With r2SCAN, we obtain for Ba2LuBiO6 (Fm-3m) an average volume per atom of 15.5 Å^3/atom. Calculations on monoclinic RbMgInP<sub>2</sub> (C2/m) with r2SCAN+rVV10 yield an average volume per atom of 28.2 Å^3/atom. Calculations on rhombohedral Sn<sub>4</sub>Bi<sub>2</sub>P (R-3m) with r2SCAN+rVV10 yield an average volume per atom of 28.2 Å^3/atom. Calculations on rhombohedral SrMg<sub>2</sub>Zn<sub>2</sub>In<sub>2</sub> (R-3m) with r2SCAN yield an average volume per atom of 24.2 Å^3/atom. With r2SCAN, we obtain for triclinic Zn<sub>3</sub>Sn (P-1) an average volume per atom of 19.3 Å^3/atom. Calculations on monoclinic MgMnMo<sub>2</sub>N<sub>4</sub> (P2/c) with r2SCAN yield an average volume per atom of 9.9 Å^3/atom. Calculations on trigonal Rb<sub>2</sub>GdYTe<sub>4</sub> (P-3m1) with r2SCAN+rVV10 yield an average volume per atom of 37.1 Å^3/atom. Calculations on triclinic NaYGe<sub>2</sub>Br<sub>8</sub> (P-1) with r2SCAN+rVV10 yield an average volume per atom of 30.8 Å^3/atom. With r2SCAN, we obtain for orthorhombic Pd<sub>3</sub>CuAg<sub>2</sub> (Cmmm) an average volume per atom of 15.1 Å^3/atom. With r2SCAN+rVV10, we obtain for orthorhombic FrCeCuS<sub>3</sub> (Cmcm) an average volume per atom of 27.0 Å^3/atom. With r2SCAN, we obtain for Ta2V3Si (R-3m) an average volume per atom of 14.6 Å^3/atom. Calculations on tetragonal Zr<sub>2</sub>Ir<sub>9</sub>Zn (P4/mmm) with r2SCAN yield an average volume per atom of 15.0 Å^3/atom. With r2SCAN, we obtain for orthorhombic Ca<sub>2</sub>IrGe<sub>3</sub> (Fmmm) an average volume per atom of 22.2 Å^3/atom. With r2SCAN+rVV10, we obtain for triclinic C<sub>20</sub>H<sub>13</sub>N<sub>3</sub>OS (P-1) an average volume per atom of 9.8 Å^3/atom. With r2SCAN, we obtain for tetragonal ordered Hf<sub>0.5</sub>Ti<sub>0.5</sub>Ir<sub>3</sub> (P4/mmm) an average volume per atom of 14.8 Å^3/atom. With r2SCAN, we obtain for NaIn3F6 (Fm-3m) an average volume per atom of 16.1 Å^3/atom. As measured, PdSe2 (Pbca) has a volume of 21.20 Å³/atom (diffraction). With r2SCAN+rVV10, we obtain for rhombohedral PdSe<sub>2</sub> (R-3m) an average volume per atom of 21.0 Å^3/atom. Experimentally, C4H14F4N2Si (P21/c) has a volume of 8.40 Å³/atom (150 K, diffraction). Calculations on monoclinic C<sub>4</sub>H<sub>14</sub>F<sub>4</sub>N<sub>2</sub>Si (P2<sub>1</sub>/c) with r2SCAN+rVV10 yield an average volume per atom of 7.8 Å^3/atom. With r2SCAN+rVV10, we obtain for tetragonal CsNa<sub>2</sub>SbS<sub>4</sub> (I-42m) an average volume per atom of 29.3 Å^3/atom. With r2SCAN, we obtain for monoclinic ZrMnAu<sub>6</sub> (C2/m) an average volume per atom of 17.7 Å^3/atom. Calculations on monoclinic MnGaTeO<sub>6</sub> (C2/c) with r2SCAN+U yield an average volume per atom of 10.7 Å^3/atom. Calculations on orthorhombic CrCoAs<sub>2</sub> (Pmn2<sub>1</sub>) with r2SCAN yield an average volume per atom of 15.1 Å^3/atom. Calculations on MgHfPt2 (Fm-3m) with r2SCAN yield an average volume per atom of 17.0 Å^3/atom. Calculations on tetragonal La<sub>5</sub>GaSn<sub>2</sub> (I4/mcm) with r2SCAN yield an average volume per atom of 32.6 Å^3/atom. Calculations on monoclinic Mg<sub>6</sub>AgAu<sub>3</sub> (P2<sub>1</sub>/m) with r2SCAN yield an average volume per atom of 18.3 Å^3/atom. With r2SCAN, we obtain for orthorhombic ScZr<sub>2</sub>In (Cmcm) an average volume per atom of 22.6 Å^3/atom. With r2SCAN, we obtain for monoclinic Ti<sub>6</sub>ZnGa<sub>2</sub> (C2/m) an average volume per atom of 16.3 Å^3/atom. With r2SCAN, we obtain for orthorhombic Ti<sub>3</sub>CTe (Cmcm) an average volume per atom of 15.3 Å^3/atom. With r2SCAN, we obtain for tetragonal Pt<sub>7</sub>SnGe<sub>2</sub> (I4/mmm) an average volume per atom of 16.4 Å^3/atom. With r2SCAN, we obtain for rhombohedral La<sub>2</sub>Ru<sub>3</sub>Ir (R-3m) an average volume per atom of 18.9 Å^3/atom. With r2SCAN, we obtain for orthorhombic MnCo<sub>4</sub>Zn<sub>2</sub> (Cmmm) an average volume per atom of 12.5 Å^3/atom. Calculations on trigonal RbBaVF<sub>6</sub> (P3m1) with r2SCAN+U yield an average volume per atom of 14.8 Å^3/atom.